Calculated properties

Task: estimate the r2SCAN result for LaPd₃Sb₂ in #12.
Answer: V/N 21.3 Å^3/atom

Task: estimate the r2SCAN result for SrHf(AsO₄)₂ in #12.
Answer: V/N 14.8 Å^3/atom

Q: What does r²SCAN+rVV10 give for anti-Ruddlesden–Popper Ca₄As₂O?
A: The V/N is 22.3 Å^3/atom.

Q: What does r²SCAN+rVV10 give for Ba₃RuO₆ in #14?
A: The V/N is 16.4 Å^3/atom.

Task: estimate the r2SCAN result for SrCrReO₆ in #149.
Answer: V/N 13.5 Å^3/atom

Q: What does r²SCAN+rVV10 give for YRu₂CP in #63?
A: The V/N is 14.4 Å^3/atom.

Q: What does r²SCAN+rVV10 give for Mn₂TaSe₆ in #12?
A: The V/N is 22.0 Å^3/atom.

Task: estimate the r2SCAN result for Ba₆Sm₂CoAl₃O₁₅ in #9.
Answer: V/N 15.0 Å^3/atom

Q: What does r²SCAN+rVV10 give for Ca₂SnO₄ in #55?
A: The V/N is 12.9 Å^3/atom.
When it is measured, the volume is 13.02 Å³/atom (diffraction).

Task: estimate the HSE06+D3 result for Sb₂OSe₂ in #12.
Answer: V/N 22.1 Å^3/atom

Task: estimate the HSEsol result for InP.
Answer: V/N 25.0 Å^3/atom
In the lab, it shows a volume of 25.03 Å³/atom (diffraction).

Q: What does r²SCAN+U give for NiTi₂O₅ in #63?
A: The V/N is 11.3 Å^3/atom.

Q: What does r2SCAN give for CsZnP in P63/mmc?
A: The V/N is 28.3 Å^3/atom.

Task: estimate the r²SCAN+U result for Li₂Mn₂Si₄O₁₁ in #2.
Answer: V/N 11.4 Å^3/atom

Task: estimate the r²SCAN+rVV10 result for SrAg₂SnSe₄ in #23.
Answer: V/N 26.5 Å^3/atom

Q: What does r2SCAN give for NdCu₂Ge₂ in #139?
A: The V/N is 17.4 Å^3/atom.